Calculated properties

crystal, symmetry, case, functional, remark, result, measured
antiperovskite Sr3GeO, "Pnma, No. 62", -1.2% uniaxial strain along [010], DFT (r2SCAN), -, cell volume per atom 25.7 Å³/atom, unstrained Sr3GeO (Pnma): volume 25.73 Å³/atom (diffraction)
BAl3Sb2As2, Cmm2, -, PET-OMat-S (machine-learned potential), -, bulk elastic modulus 66 GPa, -
Cd5Hg2S6Se, "R3m, No. 160", -, Stillinger-Weber (force field), -, lowest optical phonon frequency at Γ (imaginary shown as negative) 31.10 cm⁻¹, -
Fe2Co7Pt3, "Cm, No. 8", -, DFT (r2SCAN), doubtful: it relaxed to a cell whose proportions differ from the given one's by over 8%, formation energy from the elements -0.12 eV atom⁻¹, -
Ti3VPt2Si3, "P3m1, No. 156", -, MACE-MPA-0 (machine-learned potential), -, bulk elastic modulus 119 GPa, -
CsErCdTe3, "Cmcm, No. 63", -, hybrid DFT (HSE06), -, maximum local spin moment 3.005 Bohr magnetons, -
CoCd, P6/mmm, spins up-up-down, DFT (PBEsol), -, computed bandgap energy 0.00 eV, -
MgHfTiO5, "Cmc2_1, No. 36", +1.6% biaxial strain in the (001) plane, SCAN+rVV10, -, computed bandgap energy 3.58 eV, -
FeCoPt, "Pnma, No. 62", -, PET-OMat-S (machine-learned potential), -, "isotropic shear modulus μ (Hill approximation) 104.8 GPa; E_VRH 268.8 GPa; Voigt-Reuss-Hill Poisson ratio ν_VRH 0.282; speed of sound (longitudinal, polycrystalline) 4.930 km/s; S-wave velocity of the polycrystalline material 2.717 km/s; θ_D from elastic constants 392.9 K", -
Pb2In2S3Po2, "P-3m1, No. 164", +0.8% biaxial strain in the (0001) plane, r²SCAN+rVV10, -, cell volume per atom 28.6 Å³/atom, -
InB4N2P3, "R3m, No. 160", -, vdW-DF, -, average DOS within approximately ±0.2 eV of the Fermi level 0.118 states/eV per atom, -
KN3, "R-3m, No. 166", -, rMS-RPBEl, -, m_e* 1.16 m_0, -
MgGa2O4, Pnma, -, hybrid DFT (HSE06), -, computed direct band gap 4.932 eV, -
ordered Hf2.5Zr0.5O, "C2, No. 5", -, optB88-vdW, -, average DOS within approximately ±0.2 eV of the Fermi level 0.343 states/eV per atom, -
NiWP2, "P6_3/mmc, No. 194", -, r²SCAN+rVV10, -, average DOS within approximately ±0.2 eV of the Fermi level 0.234 states/eV per atom, -
β-O, R-3m, -, optB88-vdW, -, net magnetic moment μ 1.00 μB/atom, -
fcc Ar, "Fm-3m, No. 225", -, rVV10, -, cell volume per atom 34.1 Å³/atom, -
SnHfS3Te, "P3m1, No. 156", -, DFT (LDA), -, cell volume per atom 23.3 Å³/atom, -
SrMoWS6, "C2/c, No. 15", -, DFT (PBEsol), -, cell volume per atom 22.9 Å³/atom, -
C4H10Br2CuN10, "P-1, No. 2", at 8 GPa, HSE06+D3(BJ), -, hole effective mass (harmonic mean over directions) 1.996 m_0; maximum local spin moment 0.673 Bohr magnetons, -
YHCl2, "P6_3/mmc, No. 194", -, HSE06+D3(BJ), -, m_e* 0.78 m_0, -
C49 TiSi2, Cmcm, -, hybrid DFT (HSE06), -, average DOS within approximately ±0.2 eV of the Fermi level 0.193 states/eV per atom, -
In4NP2Sb, "P3m1, No. 156", P3m1 order with 10% unlike pairs, MACE-MPA-0 (machine-learned potential), -, energy relative to the P3m1 ordering with 40% unlike pairs -6.631 meV atom⁻¹, -
PtAg, "R-3m, No. 166", at 5 GPa, DFT (r2SCAN), -, average DOS within approximately ±0.2 eV of the Fermi level 0.595 states/eV per atom; mean Fermi speed 6.018 10⁵ m/s, -